| Crystal | Symmetry | System | Functional | Volume [Å³/atom] | experimental value |
|---|---|---|---|---|---|
| PbSrRb<sub>2</sub>Br<sub>6</sub> | P2<sub>1</sub>/c, no. 14 | - | DFT-PBE | 40.0 | - |
| BiPdCuAg | F-43m, no. 216 | - | LAK | 19.7 | - |
| w-BN | P63mc | -2% biaxial strain in the (10-10) plane | non-SCC DFTB (tight binding) | 6.1 | unstrained BN (F-43m): volume = 5.91 Å³/atom (diffraction) |
| SnPb<sub>6</sub>S<sub>7</sub> | R-3m, no. 166 | P = 4.5 GPa | PET-MAD-S 1.6 (machine-learned potential) | 24.7 | - |
| intermetallic Pr6IrNi6Ga16 | Fm-3m | - | DFT-PBE | 17.9 | - |
| WC-type VN | P-6m2 | - | DFT-PBEsol | 8.4 | VN (Fm-3m): volume = 8.77 Å³/atom (diffraction) |
| ordered CuCl<sub>0.5</sub>Br<sub>0.5</sub> | Amm2, no. 38 | - | DFT-PBEsol | 17.1 | - |
| ZrSn3S4Se4 | P3m1 | - | PBE+D3(BJ) | 23.8 | - |